{"compound": "rhombohedral PbCrO₃", "space_group": "No. 161", "method": "r²SCAN+U+rVV10", "largest local moment [Bohr magnetons]": 2.17, "volume magnetization μ0M [T]": 0.43, "magnitude of the spin polarization at the Fermi level [%]": 45, "min(E_non-FM) − EFM [meV per magnetic atom]": 59, "experiment": "PbCrO3 (Pm-3m): ordered moment = 1.9 μB (for Cr, neutron diffraction)"}
{"compound": "MnOCl2", "space_group": "Immm", "method": "r²SCAN+rVV10", "largest local moment [Bohr magnetons]": 2.16, "volume magnetization μ0M [T]": 0.00, "min(E_non-FM) − EFM [meV per magnetic atom]": -235}
{"compound": "cubic Rh₈P₃", "space_group": "No. 221", "method": "r2SCAN", "net magnetic moment μ [μB per atom]": 0.00}
{"compound": "rhombohedral Zn₂Mn₃O₈", "space_group": "No. 166", "method": "PBE", "net magnetic moment μ [μB per atom]": 0.00}
{"compound": "hexagonal Sr₃MnS₅", "space_group": "No. 176", "method": "r2SCAN", "D_calc [g cm⁻³]": 3.87, "energy above the convex hull of competing phases [meV/atom]": 113, "energy of cohesion [eV/atom]": 4.39}
{"compound": "tetragonal RuMoBr₆", "space_group": "No. 84", "method": "r²SCAN+rVV10", "remark": "the magnetic order is undecided", "largest local moment [Bohr magnetons]": 1.75, "volume magnetization μ0M [T]": 0.10, "magnitude of the spin polarization at the Fermi level [%]": 100, "min(E_non-FM) − EFM [meV per magnetic atom]": 2.7}
{"compound": "tetragonal ZnBe₂MoN₄", "space_group": "No. 82", "method": "r²SCAN+rVV10", "D_calc [g cm⁻³]": 5.02, "energy of cohesion [eV/atom]": 5.07}
{"compound": "MgSc₂Se₄ spinel", "method": "r²SCAN+rVV10", "computed smallest valence-to-conduction band separation at the same k-point [eV]": 1.50, "experiment": "band gap = 2.3 eV (powder, optical absorption)"}
{"compound": "hexagonal Ba₂CrOsO₆", "space_group": "No. 187", "method": "r²SCAN+U", "E_f [eV/atom]": -2.43}
{"compound": "orthorhombic CuSiAsSe", "space_group": "No. 31", "method": "r2SCAN", "D_calc [g cm⁻³]": 4.94, "energy above the convex hull of competing phases [meV/atom]": -6, "energy of cohesion [eV/atom]": 3.74}
{"compound": "NaFeF4", "space_group": "P-3", "method": "PBE", "net magnetic moment μ [μB per atom]": 0.00}
{"compound": "Lu2PdAl", "space_group": "Fm-3m", "method": "r2SCAN", "volume per atom [Å3/atom]": 21.1}
{"compound": "hexagonal SrRu₂Al₉", "space_group": "No. 191", "method": "r2SCAN", "net magnetic moment μ [μB per atom]": 0.00}
{"compound": "CeZnF6", "space_group": "R-3", "method": "r²SCAN+U", "computed Eg [eV]": 2.59}
{"compound": "orthorhombic Rb₃I₂Br", "space_group": "No. 71", "method": "r²SCAN+rVV10", "E_f [eV/atom]": -1.79}
{"compound": "monoclinic NaAg₃Bi₂O₆", "space_group": "No. 15", "method": "r2SCAN", "D_calc [g cm⁻³]": 7.17, "energy above the convex hull of competing phases [meV/atom]": -8, "energy of cohesion [eV/atom]": 3.48}
{"compound": "orthorhombic WOsIr", "space_group": "No. 62", "method": "r2SCAN", "D_calc [g cm⁻³]": 21.45, "energy above the convex hull of competing phases [meV/atom]": 84, "energy of cohesion [eV/atom]": 7.90, "total density of states (TDOS) at EF [per eV per atom]": 0.68}
{"compound": "monoclinic Li₂Au₂Si", "space_group": "No. 12", "method": "r2SCAN", "net magnetic moment μ [μB per atom]": 0.00}
{"compound": "AgP2", "space_group": "P21/c", "method": "r²SCAN+rVV10", "D_calc [g cm⁻³]": 5.04, "energy above the convex hull of competing phases [meV/atom]": -4, "energy of cohesion [eV/atom]": 3.46, "experiment": "density = 5.01 g/cm³"}
{"compound": "monoclinic Li₂Fe₂TeSe₃", "space_group": "No. 5", "method": "r2SCAN", "E_f [eV/atom]": -0.71}
{"compound": "tetragonal CsCu₂F₇", "space_group": "No. 123", "system": "transition: Néel", "method": "PBE+U linear response, Monte Carlo", "Néel point calculated by the linear-response method [K]": 642}
{"compound": "trigonal KFe₃TiO₇", "space_group": "No. 149", "method": "r²SCAN+U", "volume per atom [Å3/atom]": 13.3}
{"compound": "LiGa", "space_group": "Fd-3m", "method": "r2SCAN", "net magnetic moment μ [μB per atom]": 0.00}
{"compound": "orthorhombic YbNiAl₂", "space_group": "No. 63", "method": "r2SCAN", "D_calc [g cm⁻³]": 6.75, "energy above the convex hull of competing phases [meV/atom]": -29, "energy of cohesion [eV/atom]": 4.05, "total density of states (TDOS) at EF [per eV per atom]": 1.27}